With PBE0@PBE, we obtain for Ge2SSe (space group Pmn21, orthorhombic) a calculated bandgap of 2.26 eV. When Ge2SSe (alloy, Pnma) is measured, the band gap is 1.28 eV (optical absorption). Calculations on Na2TaNbO6 (space group P4/mmm, tetragonal) ((001)-plane biaxial strain: -1.5%) with GGA-PBEsol (remark: doubtful) yield a reciprocal of the direction-averaged inverse hole effective mass of 1.609 m0. With GGA-PBEsol, we obtain for PbTi2SnO6 (space group P4/mmm, tetragonal) a calculated bandgap of 1.20 eV. Calculations on FeZnTe2 (space group P-4m2) with WC yield a net magnetic moment μ of 0.00 μB per atom. With r2SCAN meta-GGA, we obtain for B2 ScAl an elastic constant C44 of 98.39 GPa and a Poisson's ratio νH in the Hill approximation of 0.260. With GGA-PBEsol, we obtain for TiO2 (space group Pca21, orthorhombic) (same cell size and shape as HfO2) (remark: without LO-TO splitting) a maximum zone-center phonon frequency (no LO-TO splitting) of 721 1/cm. Experiment gives unstrained TiO2 (rutile, P42/mnm) a highest zone-centre phonon of 826 cm⁻¹ (B2g, highest Raman-active mode). Calculations on SiGe5N8 (space group Pm, monoclinic) (under +0.75% shear between [010] and [001]) with GLLB-SC yield a conduction-band effective mass of 0.29 m0. With GGA-PBEsol, we obtain for NiCo9Al2 (space group P-3m1, trigonal) (at 2.5 GPa) a lattice constant a of 3.918 Å, a cell parameter along the c axis of 9.628 Å, a D_calc of 8.342 g/cm^3, a mean nearest-neighbour distance of 2.375 Å and a mean distance d_avg of the 8 nearest atoms from the Co site of 2.403 Å. With GGA-PBEsol, we obtain for Nb2W5 (space group C2/m, monoclinic) a density of states within about 0.2 eV of the Fermi energy of 0.423 states/eV per atom. With DFT-LDA, we obtain for TiTaRu2 (space group Fm-3m, cubic) an avg. Fermi velocity vF of 3.364 10⁵ m/s. Calculations on karrooite (MgTi2O5) (space group Cmcm) (at 5 GPa) with GGA-PBEsol yield a lattice constant a of 3.706 Å, a unit-cell parameter b of 9.623 Å, a cell parameter along the c axis of 9.868 Å, a D_calc of 3.775 g/cm^3 and a mean nearest-neighbour distance of 1.875 Å. Measurements on MgTi2O5 (Cmcm) find a = 3.745, b = 9.728, c = 9.99 Å (diffraction, on the paper's own axes). Measurements on MgTi2O5 (Cmcm) at ambient pressure find a density of 3.58 g/cm³. With GW (G₀W₀@PBEsol), we obtain for ZrTiO4 (space group I-4m2, tetragonal) a calculated minimum direct energy gap of 4.233 eV. When ZrTiO4 (alloy, Pbcn) is measured, the band gap is 3.65 eV (diffuse reflectance at room temperature). With SevenNet-0 (machine-learned potential), we obtain for BaPbSn2O6 (space group Pmm2, orthorhombic) ((100)-plane biaxial strain: +1%) an E_strain of 2.267 meV/atom and a mean in-plane stress σ∥ (positive = tensile) of 2.442 GPa. With GGA-PBE, we obtain for TaTiN2 (space group Pmm2, orthorhombic) a volume of 10.4 A^3/atom. Calculations on Hf2GeSiO8 (space group Cmm2) with GGA-PBE yield a formation enthalpy of -2.72 eV per atom. Calculations on MnFeCo3Pd3 (space group P4mm, tetragonal) with RPBE yield a calculated bandgap of 0.00 eV. With GGA-PBE, we obtain for diamond cubic Si (space group Fd-3m, cubic) a volume of 20.4 A^3/atom. As measured, it has a volume of 20.02 Å³/atom (diffraction). With GGA-PBEsol, we obtain for antiperovskite ZnCo3C (FM state) a formation enthalpy of -0.05 eV per atom. Calculations on AlLuO3 (space group P3m1, trigonal) (same cell size and shape as ScLuO3) with GGA-PBE yield a static k value of 21.7. Measurements on AlLuO3 (orthorhombic, Pnma) find a static permittivity of 12 (film, accumulation capacitance). With GGA-PBEsol, we obtain for CdInScO4 (space group R3m, rhombohedral) a volume of 13.7 A^3/atom. Calculations on Pt2Pd2GeSi3 (space group Pm, monoclinic) (-1.2% [100] uniaxial strain) with CHGNet 0.3.0 (machine-learned potential) yield a volume of 15.7 A^3/atom. With GGA-PBEsol, we obtain for Co4Hf4Si7 (space group I4/mmm, tetragonal) (+2% [001] uniaxial strain) a volume of 13.7 A^3/atom. With vdW-DF2, we obtain for Cd2SSe (space group R3m) (+1.8% shear strain between [11-20] and [0001]) an E_strain of 0.336 meV/atom and a shear stress τ of 0.195 GPa. With GGA-PBEsol, we obtain for pyrochlore Gd2Mo2O7 (+0.5% [001] uniaxial strain) a volume of 12.4 A^3/atom.